{"compound": "BaSrSnBiO6", "space_group": "F-43m, no. 216", "method": "WC", "mean density of states in a window of roughly ±0.2 eV centred on E_F [states/eV per atom]": 0.109}
{"compound": "Na2Co2TeO6", "space_group": "C2/m, no. 12", "method": "LDA+U", "maximum site-projected spin moment [μ_B]": 2.640, "experiment": "ordered moment 1.83 μB (for Co, 1.6 K, neutron powder diffraction)"}